Simulation summary

Within r2SCAN+rVV10, MoZrSeTe3 (space group P3m1) (+2.25% shear strain between [11-20] and [0001]) is found to have a density of states N(E) averaged over approximately EF ± 0.4 eV of 0.273 states/eV per atom, an elastic strain energy of 0.377 meV/atom and a shearing stress of 0.190 GPa.

Mg2SnTe4 (space group I-42m) was studied in PBEsol, where its computed band gap equals 0.81 eV.

Within r2SCAN, monoclinic ordered Nb0.5Ta1.5C (space group C2/m) ((001) biaxial strain, ε = +1.5%) is found to have an a-axis length of 10.05 Å, a length of lattice vector b of 6.333 Å, a cell parameter along the c axis of 7.303 Å, a theoretical density of 12.88 g cm⁻³, an average nearest-neighbour interatomic distance of 2.186 Å and a min. Nb–1NN distance of 2.188 Å.

Within HSE06, rhombohedral Co3Al2Se6 (space group R3) is found to have a volume of 24.2 Å3/atom.

trigonal ordered SnS1.5Se0.5 (space group P3m1) ((0001) biaxial strain, ε = +2%) was studied in rev-vdW-DF2, where its electron band mass equals 0.34 m_0.

cubic lithium hexahydridoplatinate(IV) (space group Fm-3m) was studied in HSE06, where its a-axis length equals 6.662 Å, its theoretical density equals 4.830 g cm⁻³ and its average nearest-neighbour interatomic distance equals 1.791 Å. In the lab, it shows a = 6.768 Å (295 K, powder X-ray diffraction).

Within OFR2, hexagonal RbTiBr3 (space group P6_3/mmc) is found to have a density of states N(E) averaged over approximately EF ± 0.2 eV of 0.545 states/eV per atom and a near-EF spin polarization of 80.61 %.

rhombohedral CrSbF6 (space group R-3) was studied in PBEsol, where its volume equals 14.7 Å3/atom.

Within PBEsol, tetragonal calcium molybdate (space group P4/nbm) is found to have a formation enthalpy of -2.59 eV/atom. In experiments on CaMoO4 (I41/a), the formation enthalpy is -372.3 kcal/mol (298 K).

Within r2SCAN, cubic Nb15In (space group Pm-3m) is found to have an a-axis length of 6.628 Å, a theoretical density of 8.604 g cm⁻³, an average nearest-neighbour interatomic distance of 2.833 Å, a min. In–1NN distance of 2.945 Å and a maximum first-shell In–neighbour separation r_max of 3.314 Å.

Within HSE06@PBE, tetragonal ordered Hf0.75Zr0.25O2 (space group I-42m) ((001) biaxial strain, ε = -2%) is found to have a computed minimum direct band gap of 6.482 eV.

tetragonal Sr2IrH5 (space group I4mm) was studied in mTASK, where its direction-averaged hole mass mh (harmonic mean) equals 1.195 m_0.

monoclinic ordered GaP0.25As0.25Sb0.5 (space group Cm) was studied in PET-OMat-S (machine-learned potential) (remark: without LO-TO splitting), where its top zone-centre optical mode equals 325 cm-1.

C2H6N4Se2 (space group P21/c) (+1% biaxial strain in the (001) plane) was studied in rVV10, where its volume equals 11.5 Å3/atom.

cubic PuCd3 (space group Pm-3m) was studied in PBEsol (remark: not the ground state), where its computed band gap equals 0.00 eV.

Co6Al (space group R-3) was studied in PBEsol, where its volume equals 10.9 Å3/atom.